With SOGGA, we obtain for NaCl-type chromium monocarbide (+1.6% (110) biaxial strain, out-of-plane dimension fixed) a net magnetic moment μ of 0.40 μB per atom.
With WC, we obtain for VCr3Ru4 [Im-3m] a net magnetic moment μ of 0.76 μB per atom.
Calculations on monoclinic Co2Fe3 [C2/m] (biaxial ε∥ = +1.2%, (001) plane) with GGA-PBEsol yield a net magnetic moment μ of 2.24 μB per atom.
Calculations on tetragonal dimanganese arsenide (Mn2As) [P4/nmm] with r²SCAN yield a net magnetic moment μ of 2.49 μB per atom.
With PBEsol+SOC, we obtain for orthorhombic Ti3WO8 [Immm] a net magnetic moment μ of 0.09 μB per atom.
With HISS, we obtain for monoclinic CuBi2VO6 [C2/m] (in the CuBi2MnO6 lattice) (remark: doubtful: a control may not isolate what it is meant to, or may not be quite as described) a net magnetic moment μ of 0.20 μB per atom.
With HSEsol, we obtain for rhombohedral KErS2 [R-3m] (remark: not the ground state) a net magnetic moment μ of 0.75 μB per atom.
With r²SCAN, we obtain for cubic K2HfRuO6 [Fm-3m] a net magnetic moment μ of 0.20 μB per atom.
With vdW-DF, we obtain for Fe2PtPd [P4/mmm] (+2.4% biaxial strain in the (001) plane) a net magnetic moment μ of 1.70 μB per atom.
With PBEsol+SOC, we obtain for Co2Al2SiGe [Imma] a net magnetic moment μ of 0.14 μB per atom.
Calculations on rhombohedral TiVO3 [R3c] with vdW-DF-cx (remark: not the ground state) yield a net magnetic moment μ of 0.50 μB per atom.
With r²SCAN, we obtain for trigonal TiNb2Au9 [P-3m1] (remark: doubtful: two programs disagree under PBEsol) a net magnetic moment μ of 0.63 μB per atom.
Calculations on cubic MgGdCu2 [Fm-3m] with HSE yield a net magnetic moment μ of 1.98 μB per atom.
With r²SCAN, we obtain for Co4N [Pm-3m] a net magnetic moment μ of 1.35 μB per atom.
Calculations on tetragonal CrCoNi2 [P4/mmm] (in the CrCoPt2 lattice) with r2SCAN+SOC yield a net magnetic moment μ of 1.68 μB per atom.
Calculations on orthorhombic cobalt monogermanide (CoGe) [Pnma] (in the CoSi lattice) with GGA-PBEsol yield a net magnetic moment μ of 0.07 μB per atom.
Calculations on orthorhombic MgPt2Ni [Cmmm] (shear strain of +2.25% between the [010] and [100] directions) with r²SCAN yield a net magnetic moment μ of 0.28 μB per atom.
With HSE, we obtain for tetragonal GdTeSe2O [P4/nmm] a net magnetic moment μ of 1.40 μB per atom.
With DFT-LDA, we obtain for MgScCoNi3 [R3m] a net magnetic moment μ of 0.19 μB per atom.
Calculations on orthorhombic Fe2Zn2OTe3 [C222] with r²SCAN (remark: doubtful: it relaxed to a cell whose proportions differ from the given one's by over 8%) yield a net magnetic moment μ of 0.00 μB per atom.
With HLE17, we obtain for monoclinic Cu2NiSiO4 [P2/m] a net magnetic moment μ of 0.25 μB per atom.
With r²SCAN, we obtain for monoclinic ZrMoSe4 [C2/m] a net magnetic moment μ of 0.33 μB per atom.
With r²SCAN, we obtain for rhombohedral CoNiO3 [R-3] a net magnetic moment μ of 0.20 μB per atom.
Calculations on rhombohedral NiPtF6 [R-3] with LAK yield a net magnetic moment μ of 0.25 μB per atom. When NiPtF6 (R-3) is measured, the saturation moment per atom is 0.136 μB (LiSbF6 type, 4.2 K, magnetization vs 1/H).
Calculations on tetragonal MnInAl2 [I4/mmm] with r²SCAN yield a net magnetic moment μ of 0.79 μB per atom.
Calculations on Hf2FeRh [P4/mmm] with r²SCAN yield a net magnetic moment μ of 0.21 μB per atom.
Calculations on tetragonal K2MnCl5Br [I4mm] with GGA-PBEsol yield a net magnetic moment μ of 0.33 μB per atom.
With DFT-LDA, we obtain for Ag3Pd5Ni2 [Pm] a net magnetic moment μ of 0.16 μB per atom.
Calculations on fct CoPt with GGA-PBEsol yield a net magnetic moment μ of 1.11 μB per atom. Measurements on CoPt (P4/mmm) find a net moment of 1.2 μB/atom.
With AM05, we obtain for cubic VInF3 [Pm-3m] a net magnetic moment μ of 0.00 μB per atom.
With HSE, we obtain for orthorhombic FePb2 [Fmmm] a net magnetic moment μ of 0.00 μB per atom.
With WC, we obtain for tetragonal FePt2Cd [P4/mmm] a net magnetic moment μ of 0.92 μB per atom.